crystal, space group, functional, remark, formation energy per atom [eV/atom], experimental value
Ga₆P₂As₃Sb, No. 115, r²SCAN+D3(BJ)-ATM+SOC, -, -0.40, -
Cd₄SnSeTe₄, No. 160, PBEsol+D3(BJ), doubtful: it includes the strain energy of another functional's geometry, -0.20, -
CdRu₂Sc₃, No. 123, SG4, -, -0.48, -
CdZn₂Se₂Te, No. 36, GGA-PBEsol, -, -0.54, -
WTiGeSi₃, No. 99, r²SCAN+SOC, -, -0.23, -
CdCaSrAsP, No. 36, HSE, -, -1.07, -
CaPb₃Te₄, No. 65, GGA-PBEsol, -, -0.68, -
Ta2NbNi, P4/mmm, HSE, -, -0.02, -
MgAu5Al, P4/mmm, OFR2, -, -0.36, -
copper germanium sulfide (Cu₂GeS₃), No. 44, TM, doubtful: it includes the strain energy of another functional's geometry, -0.30, "Cu2GeS3 (Cc): formation enthalpy = -213.7 kJ/mol (298 K, EMF with Cu4RbCl3I2 solid electrolyte)"
GeAs₄STe₆, No. 164, HSE, doubtful: it includes the strain energy of another functional's geometry, 0.02, -
potassium tribromide (KBr₃), No. 166, HSE, -, -1.01, -
PtAg₃Yb₄Sb₄, No. 215, GGA-PBEsol, -, -0.72, -
Ca2Pd2In, Immm, GGA-PBEsol, -, -0.70, -
Li4SSe, P4/mmm, DFT-LDA, -, -1.37, -
KLi2SbSe3S, Cm, GGA-PBEsol, -, -0.81, -
Sr2YScPt4Zn2, C222, AM05, -, -0.77, -
InPt₂Zn, No. 25, rMS-RPBEl, -, -0.42, -
Ta₂BaNaO₆, No. 123, SevenNet-0 (machine-learned potential), -, -2.80, -
Hf₂TeSe₃, No. 8, PET-OMat-S (machine-learned potential), doubtful: it includes the strain energy of another functional's geometry, -1.21, -
MoHf₂Ta₂P₅, No. 187, HSE, doubtful: it includes the strain energy of another functional's geometry, -1.03, -
Zn₂Pb₃Se₅, No. 160, optB88-vdW, -, -0.60, -
Ag₄Rh, No. 87, AM05, -, 0.17, -
Sn₂GeSi₅, No. 156, HSE, -, 0.15, -
PtRh₂Co, No. 119, DFT-LDA, doubtful: it includes the strain energy of another functional's geometry, 0.04, -
ZrBa₂GeO₆, No. 225, HSE, doubtful: it includes the strain energy of another functional's geometry, -2.89, -
SnCdCu₂S₂Te₂, No. 42, BEEF-vdW, -, -0.30, -
Pb₃ZrSr₄O₁₂, No. 2, SevenNet-0 (machine-learned potential), -, -2.14, -
Al₂RhTi, No. 99, AM05, -, -0.60, -
NaBC, P63/mmc, PET-OMAD-S (machine-learned potential), -, -0.03, -
AlRu₂Si, No. 225, r²SCAN+rVV10, -, -0.76, -
Mo₄RuNb, No. 35, SevenNet-l3i5 (machine-learned potential), -, -0.01, -